Computed values

| crystal | space group | system | method | result | lab value |
|---|---|---|---|---|---|
| MnP-type FeAs | Pnma | double counting: fixed, kelvin: 600 | r²SCAN+DMFT at 600 K with a fixed double counting, paramagnetic | paramagnetic DMFT band gap 0.0 eV; largest long-lived local moment along one axis in paramagnetic DMFT 0.60 μ_B; largest single-axis instantaneous local moment from dynamical mean-field theory 1.80 μ_B | FeAs (Pnma): band gap 0 eV (metallic, no gap) |
| Co$_5$Mg$_2$GeB$_2$ | #127 | - | r²SCAN+DMFT at 600 K with a fixed double counting, paramagnetic | paramagnetic DMFT band gap 0.0 eV; DMFT quasiparticle mass enhancement m*/m$_b$ 1.33; equal-time local moment from DMFT 1.325 μ_B; long-lived local magnetic moment (DMFT) 0.09 μ_B | - |
| Al$_2$Ru$_3$Si$_4$ | #63 | u: 7.2, j: 0.82, double counting: fixed, bands: pbesol, kelvin: 600 | PBEsol+DMFT at 600 K with U = 7.2 eV, J = 0.82 eV and a fixed double counting, paramagnetic | paramagnetic DMFT band gap 0.0 eV; DMFT quasiparticle mass enhancement m*/m$_b$ 1.11; Sommerfeld coefficient γ per formula unit from DMFT 5.9 mJ/(mol K²); largest long-lived local moment along one axis in paramagnetic DMFT 0.04 μ_B; largest single-axis instantaneous local moment from dynamical mean-field theory 1.444 μ_B | - |
| Lu2Ni2Al | Immm | - | PBEsol+DMFT at 600 K with a fixed double counting, paramagnetic | paramagnetic DMFT band gap 0.0 eV; DMFT quasiparticle mass enhancement m*/m$_b$ 1.12; Sommerfeld coefficient γ per formula unit from DMFT 7.7 mJ/(mol K²); largest single-axis instantaneous local moment from dynamical mean-field theory 1.00 μ_B; largest long-lived local moment along one axis in paramagnetic DMFT 0.10 μ_B | - |
| Fe3AlC | R-3m | double counting: fixed, kelvin: 600 | r²SCAN+DMFT at 600 K with a fixed double counting, paramagnetic | paramagnetic DMFT band gap 0.0 eV | - |
| ThCo2Ni3 | Cmmm | - | r²SCAN+DMFT at 600 K with a fixed double counting, paramagnetic | paramagnetic DMFT band gap 0.0 eV; largest single-axis instantaneous local moment from dynamical mean-field theory 1.48 μ_B; largest long-lived local moment along one axis in paramagnetic DMFT 0.47 μ_B | - |
| L10 manganese aluminum | - | double counting: fixed, kelvin: 600 | r²SCAN+DMFT at 600 K with a fixed double counting, paramagnetic | paramagnetic DMFT band gap 0.0 eV; largest single-axis instantaneous local moment from dynamical mean-field theory 2.82 μ_B | - |
| orthorhombic Hf-Tc-Fe compound Hf6TcFe5 | Immm | - | PBEsol+DMFT at 600 K with a fixed double counting, paramagnetic | paramagnetic DMFT band gap 0.0 eV; DMFT quasiparticle mass enhancement m*/m$_b$ 1.24; Sommerfeld coefficient γ per formula unit from DMFT 8.7 mJ/(mol K²); equal-time local moment from DMFT 1.645 μ_B; long-lived local magnetic moment (DMFT) 0.12 μ_B | - |
| Cr$_8$NiCu$_3$S$_{16}$ | #160 | - | PBEsol+DMFT at 600 K with a fixed double counting, paramagnetic | paramagnetic DMFT band gap 0.0 eV; largest single-axis instantaneous local moment from dynamical mean-field theory 3.24 μ_B; long-lived local magnetic moment (DMFT) 2.98 μ_B | - |
| Ti$_8$C$_3$N$_4$ | #12 | - | r²SCAN+DMFT at 600 K with a fixed double counting, paramagnetic | paramagnetic DMFT band gap 0.0 eV; DMFT quasiparticle mass enhancement m*/m$_b$ 1.13; equal-time local moment from DMFT 1.494 μ_B; long-lived local magnetic moment (DMFT) 0.03 μ_B | - |
| Co$_4$ScGe$_6$ | #166 | double counting: fixed, bands: pbesol, kelvin: 600 | PBEsol+DMFT at 600 K with a fixed double counting, paramagnetic | paramagnetic DMFT band gap 0.0 eV; DMFT quasiparticle mass enhancement m*/m$_b$ 1.30; Sommerfeld coefficient γ per formula unit from DMFT 21.6 mJ/(mol K²); largest long-lived local moment along one axis in paramagnetic DMFT 0.20 μ_B; largest single-axis instantaneous local moment from dynamical mean-field theory 1.42 μ_B | - |
| MoNbO$_4$ | #65 | double counting: fixed, bands: pbesol, kelvin: 600 | PBEsol+DMFT at 600 K with a fixed double counting, paramagnetic | paramagnetic DMFT band gap 0.0 eV; largest long-lived local moment along one axis in paramagnetic DMFT 2.37 μ_B; largest single-axis instantaneous local moment from dynamical mean-field theory 2.65 μ_B | - |